Calculated properties

| crystal | symmetry | case | theory | result | lab value |
|---|---|---|---|---|---|
| BaGe7P12 | R-3 | Te_P (site 1 of 2), 1 in 24 | r2SCAN meta-GGA | computed widest gap near the Fermi level 0.854 eV; computed gap between filled and empty levels 0.000 eV | undoped BaGe7P12 (R-3): band gap 1.6 eV (powder, diffuse reflectance) |
| Si7C5 | Pm | V_C^{0} (site 5 of 5), 24-atom cell, C-rich | DFT (PBEsol) | formation energy 1.10 eV | - |
| CdInGaO4 | Cm | V_In^{0} (6-fold site), 28-atom cell | HSE06 hybrid DFT | computed widest gap near the Fermi level 0.871 eV; computed gap between filled and empty levels 0.000 eV; net spin moment of the cell 3 μB; largest spin moment on one atom 0.658 μB | - |
| Hf2Ti3Rh | R-3m | Hf_Rh^{0}, 24-atom cell | WC | density of states within about 0.4 eV of the Fermi level 1.217 states/eV per atom | - |
| CaTiIr2Ge(100) surface | I-4m2 | 6.0 Å film | HSE12s | computed band gap 0.00 eV | - |
| Sn2HfZrS6 | Pmc21 | - | PET-OMAD-S (machine-learned potential) | transverse speed of sound in a polycrystal 1.915 km/s; elastic Debye temperature 222.1 K | - |
| MgCd6Se3Te4 | R3m | Bi substituting for Cd (site 5 of 6), 1 in 18 | r2SCAN meta-GGA | substitution energy 1.94 eV | - |
| Zr4AsSe5 | C2/m | - | DFT (PBEsol) | formation energy -1.33 eV/atom | - |